Computed values

r2SCANh run on AlTaN2 (P63/mmc) finished: calculated smallest direct band-gap energy E_g,dir = 2.20 eV, calculated energy gap including spin-orbit interaction = 1.68 eV, density = 10.47 g cm⁻³, E_hull (compound itself excluded from the hull) = 107 meV/atom
hybrid DFT (HSE06) run on RbCaAgSnO4 (P21/m) finished: calculated smallest direct band-gap energy E_g,dir = 2.81 eV, calculated energy gap including spin-orbit interaction = 2.55 eV
HSE06+D3 run on ScAlO3 (R-3) finished: calculated smallest direct band-gap energy E_g,dir = 6.57 eV, density = 4.07 g cm⁻³, E_hull (compound itself excluded from the hull) = 69 meV/atom; vs lab value: ScAlO3 (perovskite, Pnma): density = 4.28 g/cm³
hybrid DFT (HSE06) run on Be2 Cd1 Mg1 Te4 (Pc) finished: calculated smallest direct band-gap energy E_g,dir = 2.82 eV
r2SCAN+rVV10 run on BiAsO4 (I41/amd) finished: calculated smallest direct band-gap energy E_g,dir = 4.09 eV
hybrid DFT (HSE06) run on Sb2 Sn3 Te3 (Pmn21) finished: calculated smallest direct band-gap energy E_g,dir = 0.08 eV
r2SCAN+U run on Fe1 Mg1 O2 (Pmma) finished: calculated smallest direct band-gap energy E_g,dir = 2.42 eV
hybrid DFT (HSE06) run on B7C2N7 (Cm) finished: calculated smallest direct band-gap energy E_g,dir = 2.69 eV
hybrid DFT (HSE06) run on Mg1 N2 Si1 (Pmc21) finished: calculated smallest direct band-gap energy E_g,dir = 4.73 eV; vs lab value: Mg1 N2 Si1 (Pna21): smallest direct gap = 6.35 eV (film, optical transmittance)
hybrid DFT (HSE06) run on Ag1 In1 S4 Zn2 (Pmn21) finished: calculated smallest direct band-gap energy E_g,dir = 2.27 eV, calculated energy gap including spin-orbit interaction = 2.27 eV, density = 4.50 g cm⁻³, E_hull (compound itself excluded from the hull) = 13 meV/atom; vs lab value: Ag0.5In0.5ZnS2 (alloy): optical gap = 1.95 eV (solid solution of ZnS and AgInS2)
hybrid DFT (HSE06) run on Cs3LuH6 (P21/c) finished: calculated smallest direct band-gap energy E_g,dir = 3.88 eV, calculated energy gap including spin-orbit interaction = 3.79 eV, density = 4.02 g cm⁻³, E_hull (compound itself excluded from the hull) = 44 meV/atom
hybrid DFT (HSE06) run on Li2 Se2 Zn1 (Pmm2) finished: calculated smallest direct band-gap energy E_g,dir = 2.81 eV, calculated energy gap including spin-orbit interaction = 2.69 eV
HSEsol run on Ge2 Ni1 O6 (P42/mnm) finished: calculated smallest direct band-gap energy E_g,dir = 1.76 eV, calculated energy gap including spin-orbit interaction = 1.75 eV, density = 6.28 g cm⁻³, E_hull (compound itself excluded from the hull) = 139 meV/atom
hybrid DFT (HSE06) run on Ba1 Cu1 O3 Ra1 Sc1 Te1 (P4/nmm) finished: calculated smallest direct band-gap energy E_g,dir = 2.08 eV, calculated energy gap including spin-orbit interaction = 1.81 eV
hybrid DFT (HSE06) run on Al5 Ga1 O9 (P-3) finished: calculated smallest direct band-gap energy E_g,dir = 7.19 eV, calculated energy gap including spin-orbit interaction = 7.17 eV
hybrid DFT (HSE06) run on H2 Mg1 O4 Ru1 (P63/m) finished: calculated smallest direct band-gap energy E_g,dir = 1.74 eV
hybrid DFT (HSE06) run on Hf2 K1 N3 (P-3m1) finished: calculated smallest direct band-gap energy E_g,dir = 3.54 eV, calculated energy gap including spin-orbit interaction = 2.69 eV
hybrid DFT (HSE06) run on Cl2 Hf1 N2 Zr1 (R3m) finished: calculated smallest direct band-gap energy E_g,dir = 3.34 eV
hybrid DFT (HSE06) run on Cd1 O4 Si1 Zn1 (Pnma) finished: calculated smallest direct band-gap energy E_g,dir = 4.03 eV, calculated energy gap including spin-orbit interaction = 4.03 eV
hybrid DFT (HSE06) run on As2 Ba1 Sn1 (I-42d) finished: calculated smallest direct band-gap energy E_g,dir = 0.91 eV
hybrid DFT (HSE06) run on ZnBe2S3 (Cc) finished: calculated smallest direct band-gap energy E_g,dir = 5.10 eV
hybrid DFT (HSE06) run on Cs2 Pd1 S1 (Cmcm) finished: calculated smallest direct band-gap energy E_g,dir = 1.51 eV, calculated energy gap including spin-orbit interaction = 1.40 eV, density = 5.26 g cm⁻³, E_hull (compound itself excluded from the hull) = 8 meV/atom
hybrid DFT (HSE06) run on RhTaO4 (Pnc2) finished: calculated smallest direct band-gap energy E_g,dir = 2.88 eV, calculated energy gap including spin-orbit interaction = 2.62 eV
hybrid DFT (HSE06) run on I12 Li1 Pt1 Sc6 (R-3) finished: calculated smallest direct band-gap energy E_g,dir = 0.63 eV
hybrid DFT (HSE06) run on Na2 O5 Si2 (I-4) finished: calculated smallest direct band-gap energy E_g,dir = 5.49 eV
hybrid DFT (HSE06) run on Ga3 Mg3 Na1 Te8 (P-4) finished: calculated smallest direct band-gap energy E_g,dir = 2.25 eV, calculated energy gap including spin-orbit interaction = 1.97 eV
hybrid DFT (HSE06) run on Ir1 Pa1 Sn1 (F-43m) finished: calculated smallest direct band-gap energy E_g,dir = 1.08 eV
DFT (r2SCAN) run on Ba1 Hf1 O8 P2 (C2/m) finished: calculated smallest direct band-gap energy E_g,dir = 5.70 eV
HSEsol run on w-BN finished: calculated smallest direct band-gap energy E_g,dir = 10.00 eV, density = 3.57 g cm⁻³, E_hull (compound itself excluded from the hull) = -1262 meV/atom; vs lab value: density = 3.48 g/cm³ (wurtzite, 300 K); BN (hexagonal (layered), P63/mmc): smallest direct gap = 6.42 eV (film, 300 K, photocurrent excitation spectroscopy)
hybrid DFT (HSE06) run on Ca1 Er2 S4 (Pnma) (remark: 4f levels left out) finished: calculated smallest direct band-gap energy E_g,dir = 2.43 eV, calculated energy gap including spin-orbit interaction = 2.41 eV
hybrid DFT (HSE06) run on F1 Nd1 O6 Ta2 (Imma) (remark: 4f levels left out) finished: calculated smallest direct band-gap energy E_g,dir = 5.00 eV, calculated energy gap including spin-orbit interaction = 4.67 eV
hybrid DFT (HSE06) run on Pr1 S3 Sc1 (Pnma) (remark: 4f levels left out) finished: calculated smallest direct band-gap energy E_g,dir = 2.85 eV